Simulation summary

Within r²SCAN+rVV10, O<sub>2</sub>PbY<sub>2</sub> (I4/mmm, No. 139) is found to have a particle elongation (Gibbs–Wulff construction) of 1, an ECS flatness of 1.05, a fractional area of the dominant set of symmetry-equivalent faces on the Wulff polyhedron of 70 %, a surface energy weighted by Wulff facet area fractions of 0.985 J m⁻², a formation energy at a particle size of 5 nm of -2.671 eV per atom and an equilibrium morphology sphericity of 0.89.
Within HSE06 hybrid DFT, Gd(OH)2Cl (P21/m) is found to have a calculated minimum direct band gap of 6.37 eV and a calculated E<sub>gap</sub> with SO coupling of 6.22 eV.
Within r²SCAN+rVV10, CsHf<sub>4</sub>S<sub>8</sub> (R-3m, No. 166) is found to have a calculated VBM–CBM gap of 0.00 eV.
Within r2SCAN meta-GGA, a (3 3 1)-oriented surface of NbTc<sub>2</sub>Zr (Fm-3m, No. 225) is found to have a workfunction of 3.94 eV.
Within r2SCAN meta-GGA, CaMgP<sub>2</sub>Sr (Cmc2<sub>1</sub>, No. 36) is found to have an atomic volume of 24.9 A^3/atom.
W4B3 (C2/m) was studied in r2SCAN meta-GGA, where its magnetic moment equals 0.00 Bohr magnetons per atom.
When Al2BaSi2 (Pnma) is measured, the volume is 23.12 Å³/atom (10 K, diffraction). Al<sub>2</sub>BaSi<sub>2</sub> (P-3m1, No. 164) was studied in r2SCAN meta-GGA, where its atomic volume equals 24.2 A^3/atom.
Cu<sub>4</sub>Te<sub>4</sub>Zr (P-43m, No. 215) was studied in r2SCAN meta-GGA, where its magnetic moment equals 0.00 Bohr magnetons per atom.
Interstitial Se in Ni<sub>5</sub>Si<sub>2</sub> (Cccm, No. 66) was studied in r2SCAN meta-GGA (remark: with one Si atom pushed out of its site), where its V(host + one Se atom) − V(host) equals 18.3 Å3.
ordered GeTe<sub>0.875</sub>Se<sub>0.125</sub> (R3m, No. 160) was studied in HSE06 with spin-orbit coupling where it matters, averaged at 300 K, over all directions, where its average hole effective mass (HSE06) equals 0.23 m0.
The (100) surface of Zn2NCl (Pna21) was studied in r2SCAN meta-GGA, where its surface energy per unit area equals 0.73 J m⁻².
Within r²SCAN+rVV10, BiTe<sub>3</sub>Y<sub>4</sub> (R-3m, No. 166) is found to have a ΔH<sub>f</sub> of -1.45 eV per atom.
Within r²SCAN+rVV10, BiSc<sub>2</sub>Te (P6<sub>3</sub>/mmc, No. 194) is found to have an atomic volume of 26.1 A^3/atom.
Within r2SCAN meta-GGA, CoFe<sub>14</sub>Mo (Cmmm, No. 65) is found to have a rigidity modulus of 74 GPa and a Young's modulus E of 195 GPa.
The neutral Cd vacancy in CdTe<sub>3</sub>Zn<sub>2</sub> (Cc, No. 9) was studied in r²SCAN+rVV10, where its change in net spin moment caused by a single vacancy equals 0.00 μ_B.
Within r2SCAN meta-GGA, B<sub>2</sub>MgO<sub>6</sub>Zr (R-3, No. 148) is found to have a ρ of 3.93 g/cm^3, an E<sub>compound</sub> − E<sub>competing</sub> phases of 14 meV per atom and an atomization energy per atom of 6.70 eV per atom.
Within r2SCAN meta-GGA, ordered Hf<sub>0.9375</sub>Zr<sub>0.0625</sub>O<sub>2</sub> (P1, No. 1) is found to have a ρ of 9.83 g/cm^3, an E<sub>compound</sub> − E<sub>competing</sub> phases of 0 meV per atom and an atomization energy per atom of 7.80 eV per atom.
Within r2SCAN meta-GGA, LiO<sub>8</sub>Ta<sub>3</sub> (P2, No. 3) is found to have a rigidity modulus of 71 GPa and a Young's modulus E of 182 GPa.
Within r2SCAN meta-GGA, ordered CdSe<sub>0.5</sub>S<sub>0.5</sub> (Pna2<sub>1</sub>, No. 33) is found to have a donor level depth E<sub>C</sub> − E<sub>D</sub> (hydrogenic model) of 21.1 meV, a donor Bohr radius of 36.2 Å and an effective static dielectric constant seen by a point charge of 9.4.
Within r2SCAN meta-GGA, a (1 1 2)-oriented surface of Ag<sub>3</sub>Al<sub>8</sub>Cu<sub>4</sub>RbTe<sub>16</sub> (I-4, No. 82) is found to have a surface energy per unit area of 0.24 J m⁻².
In the lab, LiMnO4P (Pnma) shows a volume of 10.81 Å³/atom (diffraction). olivine LiMnO<sub>4</sub>P was studied in r²SCAN+U, where its atomic volume equals 10.8 A^3/atom.
A (2 0 -3)-oriented surface of Cs<sub>2</sub>NiS<sub>4</sub>Ta (C2/c, No. 15) was studied in r²SCAN+rVV10, where its surface energy per unit area equals 0.29 J m⁻².
Within r2SCAN meta-GGA, Al<sub>3</sub>PdTi<sub>2</sub> (P6<sub>3</sub>/mmc, No. 194) is found to have a ρ of 4.98 g/cm^3, an E<sub>compound</sub> − E<sub>competing</sub> phases of -21 meV per atom, an atomization energy per atom of 4.67 eV per atom and a N(E<sub>F</sub>) of 0.52 per eV per atom.
Within r²SCAN+rVV10, the (001) surface of AgIn3As2S2 (P-4m2) is found to have an electron affinity E<sub>ea</sub> calculated with a semilocal XC functional of 5.24 eV and an ionisation potential from a semi-local functional of 5.43 eV.
Ge<sub>2</sub>O<sub>6</sub>V (C2/c, No. 15) was studied in r²SCAN+U, where its ΔH<sub>f</sub> equals -2.01 eV per atom.
Within r2SCAN meta-GGA, the (01-18) surface of LuYO2F2 (R3m) is found to have a surface energy per unit area of 0.93 J m⁻².
Within r²SCAN+rVV10, Cs<sub>2</sub>Se<sub>2</sub>Te (Cmc2<sub>1</sub>, No. 36) is found to have a calculated VBM–CBM gap of 1.12 eV.
RbK2SmV2O8 (P-3m1) was studied in r2SCAN meta-GGA, where its rigidity modulus equals 27 GPa and its Young's modulus E equals 68 GPa.
NdSc3Zr4O14 (R-3m) was studied in HSE06 hybrid DFT (remark: 4f levels left out), where its calculated VBM–CBM gap equals 3.81 eV.
An Y dopant on a Zn site in beta-MoO<sub>4</sub>Zn was studied in the study of a defect in HSE06 (with r²SCAN's lattice and size correction), where its donor level below the CBM (HSE06) equals 0.31 eV and its HSE06 energy separation between the deepest defect level and the nearest band edge equals 0.31 eV.
Within r²SCAN+rVV10, a (1 1 0)-oriented surface of chalcopyrite As<sub>2</sub>MgSn is found to have an electron affinity E<sub>ea</sub> calculated with a semilocal XC functional of 4.45 eV and an ionisation potential from a semi-local functional of 5.35 eV.
Within HSE06 hybrid DFT, CaNiO<sub>6</sub>Si<sub>2</sub> (C2/c, No. 15) is found to have a ΔH<sub>f</sub> of -2.75 eV per atom.